Simulation summary

Calculations on Cu$_{3}$MoO$_{3}$ (space group P4mm, #99) with r²SCAN yield a formation enthalpy of -1.14 eV atom⁻¹.
With r²SCAN, we obtain for Ga$_{2}$C (space group R$\bar{3}$m, #166) a formation enthalpy of 0.47 eV atom⁻¹.
Calculations on HfTa2W4 (space group I4/mmm) with r²SCAN yield a formation enthalpy of -0.01 eV atom⁻¹.
Calculations on ScCoNi$_{3}$As$_{4}$ (space group P2$_{1}$/c, #14) with r²SCAN+rVV10 yield a formation enthalpy of -0.53 eV atom⁻¹.
Calculations on LaCuO$_{2}$ (space group P4/mmm, #123) with r²SCAN yield a formation enthalpy of -2.28 eV atom⁻¹.
Calculations on Ti2VCN2 (space group I4/mmm) (no spin) with r²SCAN yield a formation enthalpy of -1.46 eV atom⁻¹.
Calculations on Li$_{2}$Ni$_{5}$MnO$_{8}$ (space group Cmcm, #63) with r²SCAN+U yield a formation enthalpy of -1.56 eV atom⁻¹.
Calculations on Ti$_{13}$Ga$_{3}$B$_{20}$ (space group P$\bar{3}$m1, #164) with r²SCAN yield a formation enthalpy of -1.00 eV atom⁻¹.
With r²SCAN, we obtain for CaZnMnN$_{2}$ (space group P3m1, #156) a formation enthalpy of -0.62 eV atom⁻¹.
With HSE06, we obtain for La$_{3}$AcAl$_{4}$O$_{12}$ (space group R$\bar{3}$c, #167) a formation enthalpy of -3.43 eV atom⁻¹.
Calculations on Ca$_{5}$P$_{3}$ (space group P6$_{3}$/mcm, #193) with r²SCAN+rVV10 yield a formation enthalpy of -1.28 eV atom⁻¹.
Calculations on Ru$_{3}$As$_{2}$ (space group P2/m, #10) with r²SCAN+rVV10 yield a formation enthalpy of -0.20 eV atom⁻¹.
Calculations on FeSi (space group P2$_{1}$/c, #14) with r²SCAN yield a formation enthalpy of -0.25 eV atom⁻¹. In the lab, FeSi (P213) shows a formation enthalpy of -19 kcal/mol (298 K).
Calculations on GeV$_{2}$O$_{7}$ (space group R$\bar{3}$c, #167) with r²SCAN+rVV10 yield a formation enthalpy of -2.29 eV atom⁻¹.
With r²SCAN, we obtain for Ti$_{3}$Ta$_{2}$N$_{4}$ (space group C2, #5) a formation enthalpy of -1.59 eV atom⁻¹.
With r²SCAN, we obtain for K2Gd3YCl8 (space group P-1) a formation enthalpy of -2.17 eV atom⁻¹.
Calculations on NaFeMoO$_{5}$ (space group P3m1, #156) with r²SCAN+U yield a formation enthalpy of -1.90 eV atom⁻¹.
With r²SCAN, we obtain for BaHf2O5 (space group Fddd) a formation enthalpy of -3.63 eV atom⁻¹.
Calculations on MnBeSi (space group Cmcm, #63) (no spin) with r²SCAN yield a formation enthalpy of -0.07 eV atom⁻¹.
Calculations on Ba$_{2}$CaRuSb$_{3}$ (space group P1, #1) with r²SCAN yield a formation enthalpy of -0.95 eV atom⁻¹.
With r²SCAN, we obtain for PaVN$_{3}$ (space group Pnma, #62) a formation enthalpy of -1.52 eV atom⁻¹.
With r²SCAN+U+rVV10, we obtain for Sn2Sb2O6(C2O4) (space group C2/m) a formation enthalpy of -1.47 eV atom⁻¹.
With r²SCAN, we obtain for Tl$_{2}$SrAs$_{2}$O$_{7}$ (space group C2, #5) a formation enthalpy of -1.69 eV atom⁻¹.
Calculations on AlSb (space group F-43m) with r²SCAN+rVV10 yield a formation enthalpy of -0.24 eV atom⁻¹. Measurements on it find a formation enthalpy of -50.4 kJ/mol (298 K, tabulated standard enthalpy).